Pr2Pt3Ni6 (R-3c) by PBE => lattice constant a 7.844 Å, lattice constant c 20.37 Å
rhombohedral Sn2SeTe (R-3m, no. 166) by PBE => lattice constant a 4.410 Å, lattice constant c 21.55 Å, density 6.093 g/cm³, mean distance to the nearest neighbour 3.083 Å, shortest distance from Te to its first shell of neighbours 3.186 Å, longest distance from Te to its first shell of neighbours 3.186 Å
L12 PdAu3 by PBE => lattice constant a 4.100 Å, density 16.80 g/cm³, mean distance to the nearest neighbour 2.899 Å
hexagonal Ba3GaPO7 (P63mc, no. 186) by PBE => lattice constant a 5.969 Å, lattice constant c 14.38 Å, density 4.676 g/cm³, mean distance to the nearest neighbour 1.889 Å
trigonal MgAl2SiO6 (P-3m1, no. 164), (0001) biaxial strain, ε = +1.5% by PBE+D3(BJ) => lattice constant a 2.945 Å, lattice constant c 13.77 Å, density 3.248 g/cm³, mean distance to the nearest neighbour 1.814 Å, shortest distance from Al to its first shell of neighbours 1.696 Å, longest distance from Al to its first shell of neighbours 1.808 Å
hexagonal ZnS (P63mc, no. 186), uniaxially strained by +0.75% along [0001] by PBEsol => lattice constant a 3.782 Å, lattice constant c 49.89 Å, density 4.189 g/cm³, mean distance to the nearest neighbour 2.322 Å, shortest distance from Zn to its first shell of neighbours 2.322 Å, longest distance from Zn to its first shell of neighbours 2.332 Å; vs lab value: unstrained ZnS (16-layer polytype, P63mc): a = 3.82, c = 50.08 Å (diffraction); unstrained ZnS (phase not stated): density = 3.98 g/cm³ (298 K)
Gd3RuRh4 (Cmcm) by PBE+U => lattice constant a 9.199 Å, lattice constant b 7.079 Å, lattice constant c 9.453 Å
orthorhombic TbNiAl3 (Pnma, no. 62) by PBE => lattice constant a 8.163 Å, lattice constant b 4.047 Å, lattice constant c 10.66 Å; vs lab value: a = 8.148 Å (polycrystal, X-ray powder diffraction, on the paper's own axes)
tetragonal RbNaH2 (P4/mmm, no. 123) by r2SCAN => lattice constant a 3.927 Å, lattice constant c 5.560 Å, density 2.139 g/cm³, mean distance to the nearest neighbour 2.777 Å
cubic FeCoNi2 (Fm-3m, no. 225) by PBEsol => lattice constant a 5.564 Å, density 8.951 g/cm³, mean distance to the nearest neighbour 2.409 Å
orthorhombic GaAl2N3 (C222, no. 21), (100) biaxial strain, ε = +2% by r2SCAN => lattice constant a 4.316 Å, lattice constant b 13.51 Å, lattice constant c 4.500 Å, density 4.196 g/cm³, mean distance to the nearest neighbour 1.912 Å, shortest distance from N to its first shell of neighbours 1.899 Å
hexagonal CaIn2SbP (P63mc, no. 186) by PBE => lattice constant a 4.304 Å, lattice constant c 18.21 Å, density 4.803 g/cm³, mean distance to the nearest neighbour 2.827 Å
Bi2SSeTe, freestanding sheet by PBEsol => lattice constant a 4.152 Å, mean distance to the nearest neighbour 2.879 Å, height between the outermost atoms 7.133 Å, shortest distance from Te to its first shell of neighbours 3.206 Å, longest distance from Te to its first shell of neighbours 3.206 Å
rhombohedral Na2TaNbO6 (R3, no. 146) by PBE => lattice constant a 5.544 Å, lattice constant c 13.82 Å, density 5.628 g/cm³, mean distance to the nearest neighbour 2.026 Å, shortest distance from O to its first shell of neighbours 1.917 Å, longest distance from O to its first shell of neighbours 2.092 Å
rhombohedral MgCd4Se3Te2 (R3m, no. 160) by PBEsol => lattice constant a 4.408 Å, lattice constant c 53.91 Å, density 5.305 g/cm³, mean distance to the nearest neighbour 2.666 Å
orthorhombic InS, Pnnm starting model by PBEsol => lattice constant a 4.357 Å, lattice constant b 10.70 Å, lattice constant c 3.951 Å, density 5.294 g/cm³, mean distance to the nearest neighbour 2.517 Å, shortest distance from In to another atom 2.517 Å; vs lab value: a = 4.451, b = 10.65, c = 3.946 Å (orthorhombic, single crystal, 275 K, single-crystal X-ray diffraction, on the paper's own axes), density = 5.18 g/cm³